First-principles data

BaLaGaO4 (No. 107), -3% strain applied along the [001] axis | r2SCAN | theoretical bandgap 3.49 eV
Zn2SSe (No. 115) | PET-OMAD-S (machine-learned potential) | min. optical phonon freq. at Γ (imag. as negative) 78.06 cm^-1
Ga4TeSe2S (No. 156) | SevenNet-0+D3(BJ) (machine-learned potential) | K_0 28 GPa
Sr2NbTiO6 (No. 123), +1% strain applied along the [001] axis | r²SCAN+SOC | near-Fermi-level density of states (DOS, window half-width ≈ 0.2 eV) 0.207 states/eV per atom
TiAs (No. 225), with the lattice vectors of ZrAs | r2SCAN | near-Fermi-level density of states (DOS, window half-width ≈ 0.2 eV) 1.016 states/eV per atom | average Fermi velocity 3.656 10⁵ m/s
MgMn2Ga7Sn2 (C2/c) | PBE | maximum local spin moment 2.100 μB
Ca2AsVO6 (No. 87) | PET-OMat-S (machine-learned potential) | cell volume per atom 11.2 Å^3/atom
Ti2MoC2Si (P63mc) | PET-MAD-S 1.6 (machine-learned potential) | min. optical phonon freq. at Γ (imag. as negative) 79.85 cm^-1
AsI3 (No. 148) | LAK | theoretical E_g (direct) 2.502 eV
CrNbS4 (No. 187) | rVV10 (remark: doubtful; without LO-TO splitting) | maximum zone-center phonon frequency (no LO-TO splitting) 438 cm^-1
CaPbTe2 (No. 123) | optB88-vdW (remark: doubtful) | harmonic mean of the directional hole effective masses 0.149 m₀
Sr2Co2O5 (No. 123), (100)-layered antiferromagnetic order | PBEsol | near-Fermi-level density of states (DOS, window half-width ≈ 0.2 eV) 1.037 states/eV per atom | spin polarisation in the vicinity of the Fermi level 12.75 % | maximum local spin moment 2.038 μB | E − E(FM start) 203.9 meV per Co atom [experimental value: SrCoO2.5 (Ima2): ordered moment 3.12 μB (for Co, give or take 0.13, the larger of two, on the octahedral site, at 10 K, by neutron diffraction, on a powder)]